## KZnSb in No. 187
HSE06@PBE results
theoretical band gap: 1.2 eV

## wurtzite AlN in P63mc, +1.5% uniaxial strain along [11-20]
GW (G0W0@PBE) results
theoretical band gap: 5.7 eV
experiment: unstrained AlN (wurtzite, P63mc): band gap = 6.0 eV (300 K)

## ordered Si0.5Sn0.5 in No. 187, +2.25% isotropic strain within the (0001) plane
hybrid DFT (HSE06) results
remark: doubtful: the step to a band edge, which was taken from another method's bands, may not hold here
theoretical band gap: 0.3 eV

## ZnO in F-43m, +2.25% biaxial strain in the (001) plane, other dimensions held
PW91 results
theoretical band gap: 0.6 eV
experiment: unstrained ZnO (zinc blende, F-43m): band gap = 3.27 eV

## diamond (carbon), under 15 GPa
HSE06@PBE results
theoretical band gap: 5.4 eV
experiment: C (diamond, Fd-3m) at ambient pressure: band gap = 5.5 eV (298 K)

## β-cristobalite SiO2 in I-42d, +2% uniaxial strain along [001]
DFT (r2SCAN) results
theoretical band gap: 6.3 eV
experiment: unstrained SiO2 (amorphous, fused silica): band gap = 9.0 eV (298 K)

## AgIr3 in No. 221
PBEsol+SOC results
theoretical band gap: 0.0 eV

## ordered Sr0.5Ca0.5S in No. 123
DFT-PBEsol results
theoretical band gap: 2.2 eV

## aluminium arsenide, -0.75% isotropic strain within the (001) plane
hybrid DFT (HSE06) results
theoretical band gap: 2.2 eV
experiment: unstrained AlAs (F-43m): band gap = 2.17 eV (300 K, indirect)

## Ta2AgAl5 in P4/mmm
DFT (r2SCAN) results
theoretical band gap: 0.0 eV

## NaMgAs in No. 129
hybrid DFT (HSE06) results
theoretical band gap: 1.8 eV

## cubic rhenium(VI) oxide, uniaxially strained by -1.5% along [110]
DFT-PBEsol results
theoretical band gap: 0.0 eV
experiment: unstrained ReO3 (Pm-3m): band gap = 0 eV (metallic, no gap)

## Li2CN2 in I4/mmm
DFT-PBEsol results
theoretical band gap: 3.6 eV

## rock-salt calcium monosulfide, -1.6% isotropic strain within the (111) plane
GW (G0W0@PBE) results
theoretical band gap: 4.0 eV
experiment: unstrained CaS (cubic, Fm-3m): band gap = 4.52 eV (single crystal, indirect, optical absorption)

## γ-dimagnesium silicate, +1.6% isotropic strain within the (001) plane
HSE06@PBE results
theoretical band gap: 6.7 eV
experiment: unstrained Mg2SiO4 (forsterite, Pnma): band gap = 8.7 eV (300 K, normal-incidence specular reflectance)

## lonsdaleite elemental silicon, +1% isotropic strain within the (0001) plane
HSE06@PBE results
theoretical band gap: 1.0 eV
experiment: unstrained Si (4H, P63/mmc): optical gap = 1.2 eV (single crystal)

## ceria (ceric oxide), uniaxially strained by -1% along [111]
hybrid DFT (HSE06) results
theoretical band gap: 3.6 eV
experiment: unstrained CeO2 (Fm-3m): band gap = 3.2 eV (approximate value)

## cuprite (red copper oxide), under 10 GPa
GW (G0W0@PBE) results
theoretical band gap: 0.9 eV
experiment: Cu2O (cuprite, Pn-3m) at ambient pressure: band gap = 2.0 eV

## rock-salt calcium monotelluride, +1% isotropic strain within the (001) plane
PBE+D3(BJ) results
theoretical band gap: 1.5 eV
experiment: unstrained CaTe (Fm-3m): optical gap = 4.1 eV

## Cu3AlRh2O6 in No. 12
mBJ results
theoretical band gap: 1.4 eV

## B2 Mo0.5W0.5
rev-vdW-DF2 results
theoretical band gap: 0.0 eV

## ordered AlP0.5Sb0.5 in No. 156, -4.5% (0001) biaxial strain, out-of-plane dimension fixed
DFT-PBEsol results
remark: doubtful: the gap is so narrow that the bands may be crossed or inverted
theoretical band gap: 0.1 eV

## Al3P2As in No. 119
B3PW91 results
theoretical band gap: 2.7 eV

## c-boron monoarsenide, under 4 GPa
GW (G0W0@PBE) results
theoretical band gap: 1.7 eV
experiment: BAs (zincblende, F-43m) at ambient pressure: band gap = 1.82 eV

## GaAl2N3 in No. 119
HSE06@PBE results
theoretical band gap: 4.5 eV
experiment: GaAl2N3 (alloy, P63mc): band gap = 4.87 eV (film, optical transmittance and reflectance)

## AlSb in F-43m, +4.5% biaxial strain in the (001) plane
PBE+SOC results
theoretical band gap: 0.5 eV
experiment: unstrained AlSb (zincblende, F-43m): band gap = 1.6 eV (0 K)

## cadmium(II) telluride, under 8 GPa
hybrid DFT (HSE06) results
theoretical band gap: 2.0 eV
experiment: CdTe (cubic, F-43m) at ambient pressure: band gap = 1.44 eV (direct)

## chalcopyrite silver aluminium diselenide
DFT-PBE results
theoretical band gap: 1.1 eV
experiment: band gap = 2.55 eV (chalcopyrite)

## rock-salt CaO in Fm-3m
DFT-PBEsol results
theoretical band gap: 3.5 eV
experiment: band gap = 7.03 eV

## Ga3Pt in No. 223
DFT-PBEsol results
theoretical band gap: 0.0 eV

## K2AuP in No. 63, fixed K2AgP cell
DFT-PBEsol results
theoretical band gap: 0.8 eV

## α-elemental magnesium, +1.5% (0001) biaxial strain, out-of-plane dimension fixed
DFT (r2SCAN) results
theoretical band gap: 0.0 eV
experiment: unstrained Mg (P63/mmc): band gap = 0 eV (a metal, no gap)